DFT results

wurtzite indium monoarsenide (P6_3mc), [0001] axis strained by +3%, remaining dimensions unchanged | PBE0 | calculated band gap: 0.85 eV; vs lab value: InAs (wurtzite, P63mc): band gap 0.44 eV (nanostructure, 300 K, polarized photocurrent spectroscopy)
trigonal PtF3 (platinum trifluoride) (P321) | mBEEF | calculated band gap: 0.00 eV